NiO in Fm$\bar{3}$m by GGA-PBE → density of states within about 0.4 eV of the Fermi level 0.586 states/eV per atom, spin polarisation near the Fermi level -12.19 %, largest spin moment on one atom 1.450 μB [experiment: ordered moment = 2 μB (rock salt, for Ni)]
HSnPO3 in Cc by r²SCAN+rVV10 → volume 13.8 Å³/atom [experiment: volume = 14.62 Å³/atom (295 K, diffraction)]
ordered Ge$_{0.5}$Si$_{0.5}$O$_{2}$(110) surface in C222$_{1}$, 15.0 Å film by GGA-PBEsol → electron affinity 4.09 eV
B$_{2}$TaNbO$_{8}$ in I$\bar{4}$m2 by GGA-PBE → volume 9.1 Å³/atom
chalcopyrite BeSnAs2 in I-42d, (110) surface, 7.9 Å film by GGA-PBEsol → ionization potential 4.96 eV
Ag$_{2}$Li(001) surface in P2/m, 20.2 Å film by r²SCAN → density of states within about 0.2 eV of the Fermi level 0.286 states/eV per atom
AlScY$_{2}$N$_{4}$ in I4/mmm by PET-OMat-S+D3(BJ) (machine-learned potential) → bulk modulus 175 GPa
Ga$_{2}$In$_{2}$As$_{3}$Sb(11$\bar{2}$0) surface in R3m, 10.6 Å film by DFT-LDA → electron affinity 4.29 eV
Zn$_{3}$LaO$_{4}$ in P$\bar{4}$3m by MACE-MPA-0 (machine-learned potential) → shear modulus (Hill average) 17.73 GPa, Young's modulus (Hill average) 50.22 GPa, highest zone-centre vibration of the computed cell 453.4 cm⁻¹, energy of mixing from ZnO and LaO in the F-43m structure 20.29 meV/atom, Poisson's ratio (Hill average) 0.416, longitudinal speed of sound in a polycrystal 4.707 km/s
ordered Hf$_{0.5}$Zr$_{0.5}$C in P4/mmm by PBE+rVV10L → density of states within about 0.4 eV of the Fermi level 0.152 states/eV per atom, energy of mixing from HfC and ZrC in the Fm-3m structure 4.057 meV/atom
Al$_{5}$SbPAs$_{3}$ in Cm by GGA-PBEsol → formation energy -0.38 eV/atom
hcp Co in P63/mmc by GGA-PBE (remark: doubtful) → mean Fermi velocity 3.360 10⁵ m/s
Si2P2O in Cmc21, neutral Cu interstitial, 30-atom cell, from the pure elements by MACE-MPA-0 (machine-learned potential) → formation energy 0.26 eV
TaC in P3m1, neutral vacant Ta site (site 1 of 5), 30-atom cell by GGA-PBE → mean outward shift of the defect site's first shell of neighbours 0.206 Å, largest shift of a host atom 0.328 Å
Al$_{2}$Ga$_{2}$Sb$_{3}$As in Pm by DFT-LDA → formation energy -0.19 eV/atom
CdSiO$_{3}$ in Cm by GGA-PBEsol → density 5.673 g/cm³, mean distance to the nearest neighbour 1.799 Å, lattice constant a 15.07 Å, lattice constant b 2.870 Å, lattice constant c 5.123 Å, β of the conventional cell 94.88 ° [experiment: CdSiO3 (orthorhombic): density = 4.93 g/cm³ (298 K)]
Ti$_{2}$HfN$_{3}$ in P$\bar{3}$m1 by GGA-PBEsol → lattice constant a 3.060 Å, lattice constant c 7.423 Å
alpha-quartz SiO$_{2}$, neutral vacant O site, 27-atom cell, Si-rich by revPBE+D3(BJ) (remark: doubtful: it includes the strain energy of another functional's geometry) → formation energy 1.34 eV
MoW$_{2}$Si$_{6}$(001) surface in Fmmm, 13.7 Å film by GGA-PBE → surface energy 2.29 J/m2
chalcopyrite InAgSe$_{2}$ by GGA-PBE → formation energy -0.42 eV/atom [experiment: formation enthalpy = -0.6265 eV/atom]
Al$_{2}$GaInO$_{6}$ in Cm by GGA-PBEsol → volume 10.8 Å³/atom
Ni$_{3}$Pt$_{2}$PdGe$_{2}$Si in Pm by r²SCAN (remark: doubtful: it includes the strain energy of another functional's geometry) → energy of mixing from Pt3Ni3Ge2Si and Pd3Ni3Ge2Si in the Pm structure -14.71 meV/atom
ordered Sc$_{0.5}$Ga$_{0.5}$N in R$\bar{3}$m, neutral Ga antisite on the Sc site, 28-atom cell by MS2 → calculated widest gap near the Fermi level 2.159 eV, calculated gap between filled and empty levels 2.159 eV
ordered Ga$_{0.5}$Al$_{0.5}$N, (100)-oriented film, about 10 Å thick ({11-20} on the underlying hexagonal axes), with Sb for the outermost Al by HSE06@PBE → ionization potential 5.85 eV